ErPdAl [Pnma] / r2SCAN / a-axis resistivity at 300 K 25 uOhm cm / ρ (I ∥ b) at 300 K 21 uOhm cm / electrical resistivity along the c axis at 300 K 45 uOhm cm
MnP-type palladium monosilicide [Pnma, #62] / r2SCAN / a-axis resistivity at 300 K 12 uOhm cm / ρ (I ∥ b) at 300 K 17 uOhm cm / electrical resistivity along the c axis at 300 K 16 uOhm cm; vs measured: resistivity = 20 μΩ cm
A7 phosphorus / r2SCAN / a-axis resistivity at 300 K 38 uOhm cm / electrical resistivity along the c axis at 300 K 43 uOhm cm
La1 Ni2 Sc1 Si2 [P-3m1, #164] / r2SCAN / a-axis resistivity at 300 K 29 uOhm cm / electrical resistivity along the c axis at 300 K 42 uOhm cm
lithium superoxide [Immm, #71] / r2SCAN / a-axis resistivity at 300 K 60 uOhm cm / ρ (I ∥ b) at 300 K 54 uOhm cm / electrical resistivity along the c axis at 300 K 75 uOhm cm
Au1 Ba1 Ge3 [I4mm, #107] / PBEsol with spin–orbit coupling / a-axis resistivity at 300 K 14 uOhm cm / electrical resistivity along the c axis at 300 K 64 uOhm cm
Al8 Fe4 Lu1 [I4/mmm, #139] / PBEsol / a-axis resistivity at 300 K 18 uOhm cm / electrical resistivity along the c axis at 300 K 34 uOhm cm
Hf3C2N [Immm] / PBEsol with spin–orbit coupling / a-axis resistivity at 300 K 11 uOhm cm / ρ (I ∥ b) at 300 K 10 uOhm cm / electrical resistivity along the c axis at 300 K 12 uOhm cm
Ca2 Cu1 Pt3 Si4 [P-4m2, #115] / r2SCAN / a-axis resistivity at 300 K 22 uOhm cm / electrical resistivity along the c axis at 300 K 76 uOhm cm
dinickel boride [I4/mcm, #140] / r2SCAN / a-axis resistivity at 300 K 9.7 uOhm cm / electrical resistivity along the c axis at 300 K 6.2 uOhm cm; vs measured: resistivity = 14 μΩ cm (298 K)
Au1 Ba1 [Pnma, #62] / r2SCAN / a-axis resistivity at 300 K 58 uOhm cm / ρ (I ∥ b) at 300 K 39 uOhm cm / electrical resistivity along the c axis at 300 K 57 uOhm cm
Sn1 Sr1 [Cmcm, #63] / PBEsol with spin–orbit coupling / a-axis resistivity at 300 K 41 uOhm cm / ρ (I ∥ b) at 300 K 87 uOhm cm / electrical resistivity along the c axis at 300 K 31 uOhm cm
Ag1 B1 Ca1 Ni3 [P6/mmm, #191] / r2SCAN / a-axis resistivity at 300 K 22 uOhm cm / electrical resistivity along the c axis at 300 K 6.0 uOhm cm
Al1 Co2 Gd2 [Immm, #71] / PBEsol / a-axis resistivity at 300 K 40 uOhm cm / ρ (I ∥ b) at 300 K 100 uOhm cm / electrical resistivity along the c axis at 300 K 99 uOhm cm
Mn5Si3-type Zr5Si3 [P63/mcm, #193] / r2SCAN / a-axis resistivity at 300 K 52 uOhm cm / electrical resistivity along the c axis at 300 K 26 uOhm cm
Co3 Si7 Y3 [Amm2, #38] / r2SCAN / a-axis resistivity at 300 K 61 uOhm cm / ρ (I ∥ b) at 300 K 53 uOhm cm / electrical resistivity along the c axis at 300 K 220 uOhm cm
In11 Sr3 [Immm, #71] / r2SCAN / a-axis resistivity at 300 K 34 uOhm cm / ρ (I ∥ b) at 300 K 44 uOhm cm / electrical resistivity along the c axis at 300 K 35 uOhm cm
transjordanite (dinickel phosphide) / r2SCAN / a-axis resistivity at 300 K 40 uOhm cm / electrical resistivity along the c axis at 300 K 44 uOhm cm; vs measured: resistivity = 32 μΩ cm (293 K)
Sr3Pd4Ge4 [Immm] / r2SCAN / a-axis resistivity at 300 K 28 uOhm cm / ρ (I ∥ b) at 300 K 43 uOhm cm / electrical resistivity along the c axis at 300 K 86 uOhm cm
Ca1 In2 Pt1 [Cmcm, #63] / r2SCAN / a-axis resistivity at 300 K 14 uOhm cm / ρ (I ∥ b) at 300 K 24 uOhm cm / electrical resistivity along the c axis at 300 K 11 uOhm cm; vs measured: resistivity = 20 μΩ cm (295 K)
B1 Ba1 Pd4 [Pnma, #62] / r2SCAN / a-axis resistivity at 300 K 14 uOhm cm / ρ (I ∥ b) at 300 K 30 uOhm cm / electrical resistivity along the c axis at 300 K 57 uOhm cm
Cu2 Li1 P2 [I4/mmm, #139] / r2SCAN / a-axis resistivity at 300 K 11 uOhm cm / electrical resistivity along the c axis at 300 K 8.5 uOhm cm
molybdenum diphosphide [Cmc21, #36] / r2SCAN / a-axis resistivity at 300 K 45 uOhm cm / ρ (I ∥ b) at 300 K 54 uOhm cm / electrical resistivity along the c axis at 300 K 29 uOhm cm; vs measured: resistivity = 25.78 μΩ cm (orthorhombic Cmc21, single crystal, 300 K, four-probe resistivity)
Li8 Pb3 [R-3m, #166] / r2SCAN / a-axis resistivity at 300 K 18 uOhm cm / electrical resistivity along the c axis at 300 K 51 uOhm cm
Ba1 Sn1 Zn1 [P63/mmc, #194] / r2SCAN / a-axis resistivity at 300 K 58 uOhm cm / electrical resistivity along the c axis at 300 K 200 uOhm cm
In2 Ir2 Sr1 [I4/mmm, #139] / r2SCAN / a-axis resistivity at 300 K 22 uOhm cm / electrical resistivity along the c axis at 300 K 13 uOhm cm
Bi2 In1 Se4 [R-3m, #166] / PBEsol with spin–orbit coupling / a-axis resistivity at 300 K 280 uOhm cm / electrical resistivity along the c axis at 300 K 250 uOhm cm
Al1 Au1 Pr1 [Pnma, #62] / r2SCAN / a-axis resistivity at 300 K 87 uOhm cm / ρ (I ∥ b) at 300 K 69 uOhm cm / electrical resistivity along the c axis at 300 K 120 uOhm cm
hafnium [P63/mmc, #194] / r2SCAN / a-axis resistivity at 300 K 52 uOhm cm / electrical resistivity along the c axis at 300 K 53 uOhm cm; vs measured: Hf (hexagonal, P63/mmc): resistivity = 32 μΩ cm (single crystal, in the basal plane, 273 K), resistivity = 32.7 μΩ cm (single crystal, along c, 273 K)
Al6 Pd1 Ru5 [Immm, #71] / r2SCAN / a-axis resistivity at 300 K 11 uOhm cm / ρ (I ∥ b) at 300 K 11 uOhm cm / electrical resistivity along the c axis at 300 K 16 uOhm cm
Ba1 Ga2 Rh3 [P6/mmm, #191] / r2SCAN / a-axis resistivity at 300 K 32 uOhm cm / electrical resistivity along the c axis at 300 K 5.9 uOhm cm
yttrium nickel borocarbide [I4/mmm, #139] / r2SCAN / a-axis resistivity at 300 K 31 uOhm cm / electrical resistivity along the c axis at 300 K 43 uOhm cm; vs measured: resistivity = 36 μΩ cm (single crystal, 300 K), resistivity = 50 μΩ cm (polycrystal, 300 K, four-probe)